Q: What does PET-OMAD-S (machine-learned potential) give for BNO4 in P2_1, no. 4 (at 15 gigapascals)?
A: The average volume per atom is 7.5 Å^3/atom.

Task: estimate the vdW-DF-cx result for monoclinic InSe.
Answer: average volume per atom 26.4 Å^3/atom

Q: What does PET-OMAD-S (machine-learned potential) give for ordered Ga0.5Al0.5As in P3m1, no. 156?
A: The average volume per atom is 22.8 Å^3/atom.

Task: estimate the PET-MAD-S 1.6 (machine-learned potential) result for ordered CdS0.75Te0.25 in P3m1, no. 156 (ε_biax = -2.4% in the (0001) plane).
Answer: average volume per atom 26.8 Å^3/atom

Task: estimate the PBE result for Ca2TiSbO6 in P4/mmm, no. 123.
Answer: average volume per atom 12.9 Å^3/atom

Q: What does MACE-MPA-0 (machine-learned potential) give for CuZnO2 in P-6m2?
A: The average volume per atom is 11.4 Å^3/atom.

Q: What does PBE give for LiInTe2 in P3m1?
A: The average volume per atom is 34.4 Å^3/atom.

Task: estimate the PBEsol result for fluorite CaF2.
Answer: average volume per atom 13.3 Å^3/atom
As measured, it has a volume of 13.59 Å³/atom (diffraction).

Q: What does PET-OMat-S (machine-learned potential) give for Ca3Cu2O4Cl2 in I4/mmm, no. 139 (-1.2% axial strain in the [001] direction)?
A: The average volume per atom is 14.7 Å^3/atom.

Q: What does LDA give for TaW3Mo2 in Cm (-3% uniaxial strain along [010])?
A: The average volume per atom is 15.4 Å^3/atom.

Q: What does PET-MAD-S 1.6 (machine-learned potential) give for InAlO3 in R32, no. 155?
A: The average volume per atom is 10.5 Å^3/atom.

Q: What does SevenNet-l3i5 (machine-learned potential) give for NiFe in P-6m2, no. 187 (-2.4% axial strain in the [1-100] direction)?
A: The average volume per atom is 11.2 Å^3/atom.
When unstrained NiFe (P4/mmm) is measured, the volume is 11.49 Å³/atom (diffraction).